DFT results

With SOGGA, we obtain for CaZn3Al (I4mm) (remark: doubtful: it includes the strain energy of another functional's geometry) a formation energy of -0.17 eV/atom.
Calculations on Hf2Pt3S7Se3 (Cm) with r2SCAN+D3(BJ) yield a formation energy of -0.94 eV/atom.
Calculations on Ca2Ir4ZnGa3 (P-4m2) with r2SCAN yield a formation energy of -0.58 eV/atom.
When Ti2N (P42/mnm) is measured, the formation enthalpy is -397.4 kJ/mol, or -1.373 eV/atom (handbook value quoted as experimental). Calculations on epsilon-Ti2N (P42/mnm) with HSE06 (remark: doubtful: it includes the strain energy of another functional's geometry) yield a formation energy of -1.43 eV/atom.
With optB88-vdW, we obtain for Y5PtAu4 (P4/mmm) (remark: doubtful: it includes the strain energy of another functional's geometry) a formation energy of -1.03 eV/atom.
Calculations on PdAu3In (Cmcm) with PBEsol yield a formation energy of -0.24 eV/atom.
With r2SCAN+rVV10, we obtain for SiSbTe3 (R-3) a formation energy of -0.14 eV/atom.
With vdW-DF2, we obtain for Sc4IrCuAuIn (P2/m) (remark: doubtful: it includes the strain energy of another functional's geometry) a formation energy of -0.64 eV/atom.
Calculations on Sc6O5 (C2/m) with HSE06 yield a formation energy of -2.69 eV/atom.
When Mn5Al8 (R3m) is measured, the formation enthalpy is -40.8 kcal/mol, or -0.136 eV/atom (298 K). Calculations on gamma2-Mn5Al8 with BEEF-vdW (remark: doubtful: it includes the strain energy of another functional's geometry) yield a formation energy of -0.16 eV/atom.
Calculations on Ta5W4Al (P4/mmm) with HSE06 (remark: doubtful: it includes the strain energy of another functional's geometry) yield a formation energy of -0.14 eV/atom.
With HSE06, we obtain for CaPdCuGa (R3m) (remark: doubtful: it includes the strain energy of another functional's geometry) a formation energy of -0.57 eV/atom.
Calculations on MgAgSn (F-43m) with HSE06 (remark: doubtful: it includes the strain energy of another functional's geometry) yield a formation energy of -0.15 eV/atom.
With HSE06, we obtain for Pt5In (C2/m) (remark: doubtful: it includes the strain energy of another functional's geometry) a formation energy of -0.33 eV/atom.
With SevenNet-l3i5 (machine-learned potential), we obtain for Mg2Zn6SeSTe6 (Cm) a formation energy of -0.67 eV/atom.
With PET-OMat-S (machine-learned potential), we obtain for CuFeSb (P4/nmm) a formation energy of 0.04 eV/atom.